Simulation summary

Task: estimate the HISS result for a (0 0 1)-oriented surface of IrAsTe (space group P2_13) (15.4 Å film).
Answer: computed lowest direct band-gap energy E_dir 1.229 eV

Q: What does HISS give for a (1 0 0)-oriented surface of Ba2SnBi2 (space group Cmc2_1) (9.4 Å film)?
A: The computed lowest direct band-gap energy E_dir is 0.890 eV.

Q: What does PBE0@PBE give for an ultrathin sheet of ordered GaTe0.5Se0.5 (space group P3m1) (2 layers)?
A: The computed lowest direct band-gap energy E_dir is 2.327 eV.
In the lab, GaTe0.5Se0.5 (alloy, monoclinic, C2/m) shows a band gap of 1.8 eV (nanostructure, photoluminescence).

Q: What does HSE03 give for a (0 1 0)-oriented surface of ordered Rb0.2Na0.8I (space group C2/m) (6.9 Å film)?
A: The computed lowest direct band-gap energy E_dir is 3.671 eV.